Simulation summary

compound & space group & experimental value & method & bulk modulus B$_{0}$ [GPa] \\
\hline
Zr$_{4}$PdPt & P4/mmm, no. 123 & - & DFT-PBEsol & 143 \\
Li3Lu2ScSe6 & P-31m & - & MACE-MPA-0 (machine-learned potential) & 43 \\
Ni$_{2}$InSb & P-6m2, no. 187 & - & hybrid DFT (HSE06) & 120 \\
FeCoNi & I4mm, no. 107 & FeCoNi (alloy, Fm-3m): bulk modulus = 177 GPa (from single-crystal sound velocities) & MACE-MPA-0 (machine-learned potential) & 173 \\
KHCl$_{2}$ & I4/mcm, no. 140 & - & PET-MAD-S 1.6 (machine-learned potential) & 17 \\
VMoSi$_{2}$Ge$_{2}$ & Cm, no. 8 & - & PET-OMat-S (machine-learned potential) & 161 \\
Na$_{3}$Ag$_{3}$SbAs & R3m, no. 160 & - & PET-OMat-S+D3(BJ) (machine-learned potential) & 34 \\
In2Ga2AlAs5 & Imm2 & - & DFT-PBEsol & 64 \\